DFT results

Task: estimate the evGW0@r2SCAN result for Na2Ag3Br5 (C2/m).
Answer: theoretical minimum vertical band gap 3.508 eV

Task: estimate the r2SCANh result for Hg3Zn2Se5 (R3m).
Answer: theoretical minimum vertical band gap 0.362 eV

Q: What does HSE06 give for Ag$_2$TeBr$_4$I$_2$ (I4/m) (lattice parameters set to K$_2$TeBr$_4$I$_2$ values)?
A: The theoretical minimum vertical band gap is 2.638 eV.

Task: estimate the GW (G₀W₀@LDA) result for Rb2SrSnS4 (I-42m).
Answer: theoretical minimum vertical band gap 3.840 eV

Task: estimate the PBE0-1/3 result for MgLiVO$_4$ (Cmcm) (under an applied pressure of 5 GPa).
Answer: theoretical minimum vertical band gap 6.796 eV
In experiments on MgLiVO4 (Cmcm) at ambient pressure, the band gap is 3.43 eV (powder, UV-Vis diffuse reflectance).

Task: estimate the r2SCAN result for Bi$_5$SbWO$_{12}$ (P1) (ε$_{biax}$ = +3% in the (010) plane).
Answer: theoretical minimum vertical band gap 2.802 eV

Task: estimate the HSE06 result for NaLi$_2$BrI$_2$ (I4/mmm) (under an applied pressure of 3 GPa).
Answer: theoretical minimum vertical band gap 5.503 eV

Task: estimate the HSE06 result for orthorhombic LaScO3 (Pnma) (-1.2% uniaxial strain along [010]).
Answer: theoretical minimum vertical band gap 5.810 eV
Experimentally, unstrained LaScO3 (Pnma) has a band gap of 6.0 eV (onset of optical conductivity).

Q: What does HSE12 give for GeTiO4 (Cc) (-2% biaxial strain in the (100) plane)?
A: The theoretical minimum vertical band gap is 6.935 eV.

Task: estimate the DD-RSH-CAM result for H$_3$OI (R3m) (lattice parameters set to H$_3$OBr values).
Answer: theoretical minimum vertical band gap 6.623 eV

Q: What does PBEsol give for GaBP$_2$ (P$\bar{4}$m2) ((110) in-plane biaxial strain of +2.4%, no out-of-plane cell relaxation)?
A: The theoretical minimum vertical band gap is 0.679 eV.

Q: What does r2SCAN+D3(BJ)-ATM give for HfSn$_2$S$_6$ (R$\bar{3}$) (under an applied pressure of 2 GPa)?
A: The theoretical minimum vertical band gap is 1.268 eV.